{"formula": "(10-10) Ga3ScAl2N6 surface", "sg": "P31m", "case": "14.6 Å thick", "xc": "PET-OMat-S (machine-learned potential)", "surface energy [J/m²]": 1.91}
{"formula": "MoWSe4", "sg": "P-6m2", "case": "S atom occupying a Se lattice site (SSe) (next to 3 W), 1 out of 16", "xc": "rev-vdW-DF2", "remark": "doubtful: it includes the strain energy of another functional's geometry", "substitution energy [eV]": -0.72}
{"formula": "Sn2Ge2TeSe3", "sg": "Cm", "xc": "MACE-MPA-0 (machine-learned potential)", "volume [Å³ per atom]": 27.3}
{"formula": "MoN", "case": "film, in (11-20) orientation,, thickness ~9 Å, W replacing the outermost Mo atoms", "xc": "DFT-PBE", "density of states within about 0.2 eV of the Fermi level [states/eV per atom]": 0.648}
{"formula": "Sc2GaAlN4", "sg": "P3m1", "case": "neutral N monovacancy (VN) (next to 1 Al and 3 Sc), 32-atom simulation cell, with respect to the elemental phases", "xc": "PET-OMat-S (machine-learned potential)", "formation energy [eV]": 3.50}
{"formula": "GaAl4P5", "sg": "Cm", "case": "Ge atom occupying an Al lattice site (GeAl) (site 1 of 2), 1 out of 12", "xc": "r2SCAN+rVV10", "computed widest gap near the Fermi level [eV]": 1.794, "computed gap between filled and empty levels [eV]": 0.000}
{"formula": "In3Ga2AlN6", "sg": "Cm", "case": "Si substituting for Ga (site 1 of 2), 1 in 6", "xc": "DFT-PBEsol", "computed widest gap near the Fermi level [eV]": 0.697, "computed gap between filled and empty levels [eV]": 0.000}
{"formula": "Heusler LiPd2Ge", "case": "neutral Ge-on-Pd antisite defect (GePd), supercell of 32 atoms", "xc": "DFT-r2SCAN", "mean outward shift of the defect site's first shell of neighbours [Å]": 0.014, "largest shift of a host atom [Å]": 0.051}
{"formula": "ScInN2", "sg": "P3m1", "xc": "DFT-PBEsol", "volume [Å³ per atom]": 14.8}
{"formula": "ScInAl4N6", "sg": "Cm", "case": "Pb substituting for Al (site 2 of 2), 1 in 12", "xc": "DFT-PBE", "net spin moment of the cell [μB]": 0.929, "largest spin moment on one atom [μB]": 0.259}
{"formula": "TiNbCo3Al3", "sg": "R-3m", "xc": "vdW-DF-C09", "density of states within about 0.4 eV of the Fermi level [states/eV per atom]": 0.741}
{"formula": "HfSiTe", "sg": "P4/nmm", "case": "Zr substituting for Hf, 25% Zr", "xc": "optB88-vdW", "density of states within about 0.4 eV of the Fermi level [states/eV per atom]": 0.227}
{"formula": "rutile SnO2", "case": "neutral Li in an interstitial position (Li_i), supercell of 24 atoms", "xc": "DFT-PBEsol", "largest shift of a host atom [Å]": 0.122}
{"formula": "Ruddlesden–Popper Ba3Zr2O7", "case": "neutral Ba monovacancy (VBa) (9-fold site), supercell of 24 atoms", "xc": "DFT-PBEsol", "mean outward shift of the defect site's first shell of neighbours [Å]": 0.063, "largest shift of a host atom [Å]": 0.132}
{"formula": "GeSi2C2", "sg": "R3m", "xc": "DFT-PBEsol", "formation energy [eV per atom]": 0.22}
{"formula": "Sc2O3", "sg": "R-3c", "xc": "DFT-PBEsol", "lattice constant a [Å]": 5.322, "lattice constant c [Å]": 14.15, "density [g/cm³]": 3.957, "mean distance to the nearest neighbour [Å]": 2.060, "mean distance from Sc to its 6 nearest neighbours [Å]": 2.123, "lab value": "Sc2O3 (Ia-3): density = 3.864 g/cm³ (powder, given as specific gravity)"}
{"formula": "AlInB10As12", "sg": "Cm", "xc": "DFT-PBEsol", "energy of mixing from AlB5As6 and InB5As6 in the Pm structure [meV/atom]": 1.605}
{"formula": "(11-20) TaWC surface", "sg": "P3m1", "case": "7.7 Å thick", "xc": "DFT-PBE", "remark": "doubtful: it includes the strain energy of another functional's geometry", "surface energy [J/m²]": 3.59}
{"formula": "(11-20) Mg2STe surface", "sg": "P3m1", "case": "4.3 Å thick", "xc": "DFT (LDA)", "electron affinity [eV]": 3.27}
{"formula": "NaSrIn3P4", "sg": "P-43m", "case": "neutral In vacancy, 36-atom cell", "xc": "PBEsol+D3", "net spin moment of the cell [μB]": 2.934, "largest spin moment on one atom [μB]": 0.418}
{"formula": "bcc Fe", "sg": "Im-3m", "xc": "DFT-r2SCAN", "magnetic moment [μB per atom]": 2.55, "lab value": "saturation moment per atom = 2.22 μB (magnetization)"}
{"formula": "Cu3CdAl8", "sg": "Cmmm", "xc": "PBE+D4", "density of states within about 0.4 eV of the Fermi level [states/eV per atom]": 0.274}
{"formula": "(110) Li2AgAl surface", "sg": "F-43m", "case": "11.0 Å thick", "xc": "rSCAN", "density of states within about 0.2 eV of the Fermi level [states/eV per atom]": 0.363}
{"formula": "(11-20) delafossite AgInO2 surface", "case": "8.2 Å thick", "xc": "optB88-vdW", "electron affinity [eV]": 4.74}
{"formula": "W2S3Se", "sg": "P-3m1", "xc": "DFT (LDA)", "computed widest gap near the Fermi level [eV]": 0.626, "computed gap between filled and empty levels [eV]": 0.626}
{"formula": "La2CrAlO6", "sg": "R-3", "case": "neutral La-on-Al antisite, 40-atom cell, from the pure elements", "xc": "DFT-PBE", "formation energy [eV]": 4.07}
{"formula": "(100) Mg2Hg surface", "sg": "Pnma", "case": "6.1 Å thick", "xc": "DFT-r2SCAN", "work function [eV]": 3.55}
{"formula": "CoNiBr4", "sg": "C2/m", "xc": "DFT-PBE", "computed band gap [eV]": 0.00}
{"formula": "Al3AsSb2", "sg": "P3m1", "xc": "MACE-MPA-0+D3(BJ) (machine-learned potential)", "formation energy [eV per atom]": -0.17}
{"formula": "K2WBr3Cl3", "sg": "Fmm2", "xc": "PET-OMat-S (machine-learned potential)", "volume [Å³ per atom]": 31.2}
{"formula": "rhombohedral BiAlO₃", "sg": "R3c", "case": "neutral Al-on-Bi antisite, 40 atoms/cell", "xc": "DFT-PBEsol", "mean outward shift of the defect site's first shell of neighbours [Å]": -0.252, "largest shift of a host atom [Å]": 0.434}
{"formula": "BaTe", "case": "film, in (110) orientation,, roughly 10 angstroms thick", "xc": "PBE0@PBE", "computed smallest direct gap [eV]": 3.212}